Formula & Symmetry & Case & Method & Remark & Magnetic moment [μB per atom] & experimental value \\
\hline
ScFeGe (scandium iron germanide) & P-62m & - & DFT (LDA) & - & 0.49 & - \\
YTiO3 (yttrium titanium oxide) & R-3c & - & DFT-PBE & - & 0.20 & YTiO3 (phase not stated): saturation moment per atom = 0.168 μB (4.2 K, b and c are easy axes, magnetization) \\
LuFe3B4O12 & R32 & - & PBE+U & - & 0.25 & - \\
NaCrSe2 (sodium chromium selenide) & R-3m & +2% isotropic strain within the (0001) plane & PBE+U & - & 0.75 & unstrained NaCrSe2 (R-3m): saturation moment per atom = 0.75 μB (single crystal, in a saturating field, 2 K, SQUID magnetometry) \\
Sn2HfRuO6 & Fm-3m & - & DFT-r2SCAN & - & 0.20 & - \\
FeCo2Pd intermetallic & P4mm & +1.2% isotropic strain within the (110) plane & PW91 & - & 1.66 & - \\
Cs2Ni3HfF12 & R-3m & - & DFT-r2SCAN & - & 0.11 & - \\
NiZn2O3 & Cm & - & DFT-PBEsol & not the ground state & 0.00 & - \\
layered LiNiO2 & R-3m & +1.6% isotropic strain within the (0001) plane & WC & - & 0.25 & - \\
Pd2CoNi intermetallic & P-6m2 & - & DFT (LDA) & - & 0.80 & - \\
Co4GeTi & P-6m2 & - & DFT (LDA) & - & 0.00 & - \\
Mn3AlC (manganese aluminum carbide) & Pm-3m & ferromagnetic order & DFT (LDA) & - & 0.89 & Mn3AlC (Pm-3m): saturation moment per atom = 0.756 μB \\
CrSbS3 & - & two-dimensional (2D) nanosheet, both in-plane lattice constants changed by +1.2% & DFT (LDA) & - & 0.58 & - \\
VAl3N (vanadium aluminum nitride) & Pm-3m & - & DFT-PBE & doubtful & 0.20 & - \\
Fe8PtNi3 intermetallic & P-3m1 & under uniaxial strain of -0.75% in the [0001] direction & DFT-PBEsol & - & 1.91 & - \\
Cu2CoSnSe4 (copper cobalt tin selenide) & Fmm2 & under uniaxial strain of -1.5% in the [001] direction & DFT (LDA) & - & 0.00 & - \\
ZrCo3B3C & P6_3/m & - & DFT-PBE & - & 0.00 & - \\
HFeO2 & C2/c & - & DFT-r2SCAN & - & 0.00 & - \\
CoBi2TiO6 (cobalt bismuth titanium oxide) & C2/c & - & PBE+U & - & 0.00 & - \\
VSe2 (vanadium selenide) & R-3m & - & PBE+D3(BJ) & - & 0.15 & - \\
alpha-Fe & - & - & DFT-PBE & - & 2.15 & saturation moment per atom = 2.218 μB (0 K) \\
rock salt EuS & - & under uniaxial strain of -0.8% in the [111] direction & TPSS & - & 3.47 & unstrained EuS (Fm-3m): saturation moment per atom = 3.42 μB \\
MnNi2Zn intermetallic & Pmmm & strained +1.5% in shear between [010] and [100] & WC & - & 1.08 & - \\
MnSn2 intermetallic & I4/mcm & - & DFT-PBE & - & 0.66 & - \\